Calculated properties

formula  space group  system  functional  remark  result  observed
Zn3CdTe4  P-43m  -  r2SCAN meta-GGA  -  calculated smallest direct gap 1.534 eV  -
ordered K0.25Cs0.75Br0.25I0.25Cl0.5  P4/mmm  shear strain of +3% between the [001] and [100] directions  DFT (PBEsol)  -  energy relative to the unstrained cell 0.425 meV/atom; shear stress 0.101 GPa  -
ordered Cd0.5Zn0.5WO4  P2  uniaxial [100] strain of -1.2%  DFT (PBE)  -  calculated band gap 2.9 eV  -
HoRh3Ni3Si4  P-6m2  -  DFT (PBE)  -  lattice constant a 6.838 Å; lattice constant c 3.723 Å  -
LiCo2O3  C2/c  -  DFT (PBEsol)  doubtful  largest spin moment on one atom 2.417 μB  -
CdZnS2  P-3m1  -  rev-vdW-DF2  -  lowest optical phonon at the zone centre (negative if imaginary) -54.13 cm⁻¹  -
TiTaNbCo9  Amm2  uniaxial [100] strain of -1%  DFT (PBE)  -  calculated band gap 0.0 eV  -
cubic yttrium(III) oxide  -  +2.4% equibiaxial strain in (001)  HSE06@PBE  -  calculated smallest direct gap 5.529 eV  unstrained Y2O3 (Ia-3): band gap = 5.6 eV (approximate)
ordered Mg0.5Zn0.5O  R-3m  -4.5% equibiaxial strain in (0001)  BLYP  -  energy relative to the unstrained cell 48.90 meV/atom; mean in-plane stress, positive in tension -17.97 GPa  -
Cu2ScGaO4  P-31m  -  MACE-MPA-0 (machine-learned potential)  -  bulk modulus 132 GPa  -
PtNi2  P-3m1  -  DFT (PBEsol)  -  density of states within about 0.2 eV of the Fermi level 1.641 states/eV per atom; mean Fermi velocity 2.770 10⁵ m/s; spin polarisation near the Fermi level -75.69 %; largest spin moment on one atom 0.776 μB  -
Ce2CoZrO6  Fm-3m  -  r2SCAN meta-GGA  -  largest spin moment on one atom 2.622 μB  -
Heusler Rh2CuSn  -  +2.4% equibiaxial strain in (001)  DFT (PBE)  -  density 10.54 g/cm³; mean distance to the nearest neighbour 2.710 Å; shortest distance from Rh to its first shell of neighbours 2.710 Å; longest distance from Rh to its first shell of neighbours 2.710 Å; strain normal to the (001) plane -2.970 %  -
Ba5P4  Pnma  uniaxial [001] strain of +1.6%  B3LYP  -  calculated band gap 2.3 eV  -
TiWPtAl  P4mm  -  SevenNet-l3i5 (machine-learned potential)  -  bulk modulus 198 GPa  -
ordered In0.75Ga0.25P  Cm  -  DFT (PBEsol)  -  electron effective mass 0.06 m_e  -
tantalum(V) oxide  I4/mmm  pressurized to 2.5 GPa  DFT (PBE)  -  volume 18 Å³/atom  Ta2O5 (Pmmm) at ambient pressure: volume = 12.73 Å³/atom (diffraction)
lutetium monosulfide  P6_3/mmc  -  DFT (PBE)  -  bulk modulus 100 GPa  -
InAl2AsBi2  Cm  -  DFT (PBEsol)  -  density 6.041 g/cm³; mean distance to the nearest neighbour 2.598 Å; lattice constant a 14.62 Å; lattice constant b 4.401 Å; lattice constant c 6.233 Å; β of the conventional cell 114.9 °  -
monoclinic Ba2BiTaO6  -  +0.5% equibiaxial strain in (001)  DFT (PBEsol)  -  longest distance from Bi to its first shell of neighbours 2.347 Å; strain normal to the (001) plane -0.490 %  -
Co3Ag  Pmmm  -  MACE-MPA-0 (machine-learned potential)  -  volume 13 Å³/atom  -
ordered PtSi0.25Ge0.75  Pm  -1% equibiaxial strain in (010)  PW91  -  calculated band gap 0.0 eV  -
SbVS4  P-6m2  (0001)-layered antiferromagnetic order  PBE+D3(BJ)  -  lattice constant a 3.349 Å; lattice constant c 11.85 Å; density 4.341 g/cm³; mean distance to the nearest neighbour 2.506 Å  -
MgPbAs2  P3m1  -  PBEsol+D3  -  volume 28 Å³/atom  -